{"compound": "Fe2NbNi", "space_group": "P4/mmm", "method": "r2SCAN + spin-orbit coupling", "orbital contribution to the Nb magnetic moment with spins oriented along the c axis [μB]": -0.007, "orbital contribution to the Fe magnetic moment with spins oriented along the c axis [μB]": 0.050, "orbital contribution to the Ni magnetic moment with spins oriented along the c axis [μB]": 0.013, "orbital contribution to the Fe magnetic moment with spins oriented along the a axis [μB]": 0.044}
{"compound": "Y5Sb3", "space_group": "P63/mcm", "method": "r2SCAN meta-GGA", "Curie-Weiss temperature θCW [K]": 232}
{"compound": "La3MgFe8", "space_group": "R3m", "method": "r2SCAN + spin-orbit coupling", "anisotropy constant K [MJ/m³]": 0.070, "E_MCA [meV per magnetic atom]": 0.011, "anisotropy field [T]": 0.18, "hardness parameter κ": 0.30, "theoretical maximum energy product [kJ/m³]": 115}
{"compound": "rhombohedral germanium telluride", "measured": "bulk modulus = 35 GPa (synchrotron powder XRD in a diamond anvil cell)", "method": "DFT-LDA", "bulk modulus K [GPa]": 47}
{"compound": "film of PbSe(110) [Fm-3m] on Mg2PN3(100) [Cmc21]", "method": "r2SCAN+rVV10 with HSE06 band edges", "remark": "this method missed its lab check", "conduction band offset ΔEc (positive if lower in Mg2PN3) [eV]": -4.07}
{"compound": "InRb6S4", "space_group": "P63mc", "method": "r2SCAN+rVV10", "mean atomic volume [Å³/atom]": 34.4}
{"compound": "Au2Zn2Sn", "space_group": "I4/mmm", "method": "r2SCAN meta-GGA", "Vzz at the Au nucleus [×10²¹ V/m²]": -24.2, "EFG asymmetry parameter η at the Au site": 0.00, "magnitude of CQ(Au) [MHz]": 319, "highest nuclear quadrupole resonance frequency of gold [MHz]": 160}
{"compound": "ZnAsF5", "space_group": "C2/c", "system": "O on F's site, site 8f at 0.22 0.42 0.46, in the growth that favours it most", "method": "r2SCAN with HSE06 band edges", "energy of defect formation with the Fermi level at the gap centre [eV]": 0.10}
{"compound": "CoFeV", "space_group": "I4mm", "method": "r2SCAN + spin-orbit coupling", "orbital contribution to the Fe magnetic moment with spins oriented along the c axis [μB]": 0.048, "orbital contribution to the Fe magnetic moment with spins oriented along the a axis [μB]": 0.049}
{"compound": "α-alumina", "space_group": "R-3c", "system": "Cl atom occupying an O lattice site adjacent to a La atom occupying an Al lattice site (ClO–LaAl)", "method": "r2SCAN meta-GGA", "double donor level (+1/+2) above Ev [eV]": -0.01}
{"compound": "MnMoTiV", "space_group": "P4mm", "method": "r2SCAN + spin-orbit coupling", "orbital contribution to the Ti magnetic moment with spins oriented along the c axis [μB]": -0.021, "orbital contribution to the Mn magnetic moment with spins oriented along the c axis [μB]": 0.010, "orbital contribution to the Ti magnetic moment with spins oriented along the a axis [μB]": -0.015}
{"compound": "Ba4O3", "space_group": "P-43m", "system": "Cl on O's site", "method": "HSE06 hybrid DFT", "donor level (0/+1) above Ev [eV]": 0.10, "donor level (0/+1) below Ec [eV]": 0.35, "acceptor level (-1/0) above Ev [eV]": 0.34, "acceptor level (-1/0) below Ec [eV]": 0.11}
{"compound": "AuCuSc", "space_group": "I4mm", "method": "r2SCAN meta-GGA", "EFG asymmetry parameter η at the Au site": 0.00, "magnitude of CQ(Au) [MHz]": 237, "highest nuclear quadrupole resonance frequency of gold [MHz]": 118}
{"compound": "K2VF5·H2O", "space_group": "C2/c", "method": "r2SCAN + spin-orbit coupling", "anisotropy constant K [MJ/m³]": 0.019, "E_MCA [meV per magnetic atom]": 0.018}
{"compound": "CoPt3", "space_group": "Imm2", "method": "r2SCAN meta-GGA", "N_3d(EF) of Co in states/(eV·Co atom)": 1.02, "N_5d(EF) of Pt in states/(eV·Pt atom)": 0.85}
{"compound": "Cl5Rb6", "space_group": "C2/m", "method": "r2SCAN+rVV10", "E_above_hull [meV/atom]": 35, "E_coh per atom [eV atom⁻¹]": 3.09, "density ρ [g/cc]": 2.68}
{"compound": "B2Ba4N4O", "space_group": "Cmce", "system": "La atom occupying a Ba lattice site (LaBa), 8f (0, 0.19, 0.31), growth conditions giving the lowest defect formation energy", "method": "r2SCAN with HSE06 band edges", "remark": "further charges may be stable", "ΔEf(q = +1) with the Fermi energy at the VBM [eV]": -2.33}
{"compound": "CdF6Sn", "space_group": "R-3", "system": "Li atom occupying a Cd lattice site (LiCd), under the most favorable growth conditions for the defect", "method": "r2SCAN with HSE06 band edges", "remark": "further charges may be stable", "energy of defect formation with the Fermi level at the gap centre [eV]": 0.52}
{"compound": "Ac3Li2O9Os", "space_group": "P-3m1", "method": "r2SCAN meta-GGA", "spin wave stiffness parameter Dsw [meV Å²]": 571, "exchange stiffness constant Aex [pJ/m]": 1.2}
{"compound": "H2O8Se2Zn", "space_group": "P21/c", "system": "T = 300 K", "method": "r2SCAN meta-GGA", "phonon thermal conductivity (κph) [W/m·K]": 1.7, "κ_lat without phonon-isotope scattering [W/m·K]": 1.7, "lattice thermal conductivity at a crystallite size of 100 nm [W/m·K]": 1.5, "thermal diffusivity α (lattice only) [mm²/s]": 0.76, "heat-capacity-weighted anharmonic phonon linewidth as a percentage of frequency": 3.9}
{"compound": "amorphous Zr53P15N32 (at.%)", "method": "r2SCAN meta-GGA", "remark": "a learned potential made the glass", "Young's modulus (Y) [GPa]": 150.307}
{"compound": "As4Au2Ba3", "space_group": "C2/m", "system": "gold-197 Mössbauer spectra", "method": "r2SCAN+rVV10", "Mössbauer quadrupole splitting of gold [mm/s]": 4.76, "Vzz at the Au nucleus [×10²¹ V/m²]": 42.1, "EFG asymmetry parameter η at the Au site": 0.63}
{"compound": "Ba2Cu3MgF14", "space_group": "P-1", "method": "r2SCAN shifted to the HSE06 gap", "absorption coefficient at 589 nm from direct transitions [per μm]": 50, "η_max of an ideal 0.5 μm thick solar cell (direct transitions only) [%]": 16.7}
{"compound": "Al2Ca3Ge2", "space_group": "Immm", "system": "valence-band holes", "method": "r2SCAN + spin-orbit coupling", "remark": "The undoped crystal's own electrons and holes change the coefficient by 10 μV/K or more up to 10²¹ per cm³ at 300 K, up to 10²¹ at 600 K and up to 10²¹ at 900 K, and the second set's often at heavier doping and lower temperature too. Those values, of which some even have their sign reversed, hang on the overlap, and on giving electrons and holes the same relaxation time. r2SCAN can close a real gap. HSE06 gives these bands no gap", "thermopower at 300 K for a doping level of 1e+19 cm⁻³ [uV/K]": 0}
{"compound": "Cu2Se3Si", "space_group": "Cc", "method": "r2SCAN meta-GGA", "polaron-renormalised hole mass [m0]": 0.53}
{"compound": "Na2O7P2Pd", "space_group": "C2/c", "system": "Pd antisite on the Na site (PdNa)", "method": "r2SCAN with HSE06 band edges", "remark": "further charges may be stable", "donor level (0/+1) above Ev [eV]": 1.56, "donor level (0/+1) below Ec [eV]": 2.14, "acceptor level (-1/0) above Ev [eV]": 3.06, "acceptor level (-1/0) below Ec [eV]": 0.63}
{"compound": "Pd3P/InAlAs2(001) interface", "method": "r2SCAN with HSE06 band edges", "remark": "this method failed its lab check", "n-type Schottky barrier [eV]": 0.65, "p-type Schottky barrier [eV]": 0.71}
{"compound": "In2La6NiRh", "space_group": "P-1", "method": "r2SCAN meta-GGA", "24 component of the elastic stiffness tensor in Voigt notation [GPa]": 0.5, "25 component of the elastic stiffness tensor in Voigt notation [GPa]": 0.9, "26 component of the elastic stiffness tensor in Voigt notation [GPa]": 1.9, "34 component of the elastic stiffness tensor in Voigt notation [GPa]": 1.6, "35 component of the elastic stiffness tensor in Voigt notation [GPa]": 0.2, "36 component of the elastic stiffness tensor in Voigt notation [GPa]": -0.9}
{"compound": "FeSe2V", "space_group": "P-4m2", "method": "r2SCAN + spin-orbit coupling", "anisotropy constant K [MJ/m³]": -0.20, "E_MCA [meV per magnetic atom]": -0.051}
{"compound": "IrLaMg4", "space_group": "Pmma", "system": "iridium-193 Mössbauer spectra", "method": "r2SCAN meta-GGA", "Mössbauer quadrupole splitting of iridium [mm/s]": 3.59, "Vzz at the Ir nucleus [×10²¹ V/m²]": 22.5, "EFG asymmetry parameter η at the Ir site": 0.46}
{"compound": "C2F5LaN4Sr3", "space_group": "Cm", "method": "r2SCAN meta-GGA", "rms displacement of F along the a axis at 298 K [angstrom]": 0.103, "u_rms(F) along b at 298 K [angstrom]": 0.104, "rms displacement of F along c at 298 K [angstrom]": 0.103}
{"compound": "Bi3InO6", "space_group": "R-3", "system": "In antisite on the Bi site (InBi), under the most favorable growth conditions for the defect", "method": "r2SCAN with HSE06 band edges", "remark": "further charges may be stable", "ΔEf(q = 0) with the Fermi energy at the VBM [eV]": 0.50}